Simulation summary

AlIn<sub>2</sub>O<sub>6</sub>Sc (space group #187); GGA-PBE; volume: 12 Å3/atom
AsGa<sub>2</sub>La<sub>2</sub>P<sub>2</sub>Sb (space group #25); SevenNet-0 (machine-learned potential); volume: 31 Å3/atom
CdMgO<sub>4</sub>Zn<sub>2</sub> (space group #6), +1.2% uniaxial deformation along [010]; PET-OMAD-S (machine-learned potential); volume: 13 Å3/atom
Co<sub>2</sub>FeNi (space group #187); EAM (force field); volume: 11 Å3/atom
indium(III) phosphide (space group #186), at 10 GPa; r2SCAN+D4; volume: 23 Å3/atom; vs expt.: InP (F-43m) at ambient pressure: volume = 25.41 Å³/atom (diffraction)
potassium hexachloromolybdate(IV) (space group #225); GGA-PBEsol; volume: 26 Å3/atom; vs expt.: volume = 26.55 Å³/atom (diffraction)
HgLuV (space group #42), biaxial ε<sub>∥</sub> = -1%, (010) plane; GGA-PBEsol; volume: 20 Å3/atom
FH<sub>4</sub>N-I; GGA-PBE; volume: 10 Å3/atom; vs expt.: volume = 10.17 Å³/atom (diffraction)
monteponite (cadmium(II) oxide), at 8 GPa; LDA; volume: 12 Å3/atom; vs expt.: CdO (Fm-3m) at ambient pressure: volume = 12.94 Å³/atom (diffraction)
Pb<sub>3</sub>Si<sub>5</sub> (space group #21); LDA; volume: 21 Å3/atom
Ti2P (space group P-62m); RPBE; volume: 15 Å3/atom
ordered Sc<sub>0.75</sub>In<sub>0.25</sub>N (space group #12); PET-OMAD-S+D3(BJ) (machine-learned potential); volume: 11 Å3/atom
SnTi<sub>2</sub>Zn (space group #47), at 1.5 GPa; GGA-PBEsol; volume: 16 Å3/atom
N<sub>8</sub>Si<sub>3</sub>Zr<sub>3</sub> (space group #166); PET-OMat-S (machine-learned potential); volume: 11 Å3/atom
Ge<sub>2</sub>PdSi<sub>2</sub>Ti<sub>3</sub> (space group #6); revPBE; volume: 17 Å3/atom
AgAu<sub>2</sub>Sn (space group #187), biaxial ε<sub>∥</sub> = -0.8%, (0001) plane; r²SCAN; volume: 22 Å3/atom
Mg<sub>2</sub>O<sub>6</sub>TiZr (space group #123); MACE-MPA-0 (machine-learned potential); volume: 13 Å3/atom
rutile GeO2 (space group P42/mnm), -1% uniaxial strain along [100]; rigid-ion Morse (force field); volume: 9 Å3/atom; vs expt.: unstrained GeO2 (P42/mnm): volume = 9.22 Å³/atom (diffraction)
orthorhombic Mo₃ReS₈ (space group Imm2), -0.5% biaxial strain in the (010) plane; vdW-DF; volume: 20 Å3/atom
β-carborundum, biaxial ε<sub>∥</sub> = -2%, (001) plane; GGA-PBE; volume: 10 Å3/atom; vs expt.: unstrained SiC (F-43m): volume = 10.35 Å³/atom (diffraction)
As<sub>2</sub>Cl<sub>2</sub>NbV (space group #10); SevenNet-l3i5 (machine-learned potential); volume: 20 Å3/atom
INa<sub>3</sub>S (space group #221); r2SCAN+D4; volume: 29 Å3/atom
B3Al3N5P (space group P3m1); PET-MAD-S 1.6 (machine-learned potential); volume: 9 Å3/atom
Ti3NbSi2Ge2 (space group Pmmm), at 4 GPa; MACE-MPA-0 (machine-learned potential); volume: 15 Å3/atom